First-principles data

With r²SCAN, we obtain for TlI in Fm-3m ((001)-plane biaxial strain: +1%, cell clamped out of plane) a computed energy band gap of 2.62 eV. Measurements on unstrained TlI (Cmcm) find a band gap of 2.87 eV (single crystal, 2 K, polarised reflectance). Calculations on In2GaAlS6 in P-6m2 (at 1.5 gigapascals) with GGA-PBE yield a volume of 21.0 Å³/atom. With SCAN, we obtain for ordered GaSb0.25As0.75 in P-43m a volume of 24.3 Å³/atom. Calculations on ordered Sn0.125Si0.875C in Pm (biaxially strained by +0.75% in the (001) plane) with GGA-PBE yield a hole eff. mass (directional harmonic avg.) of 0.669 m_e, a strain energy of 1.956 meV/atom and a half-trace of the in-plane stress tensor (compression negative) of 3.787 GPa.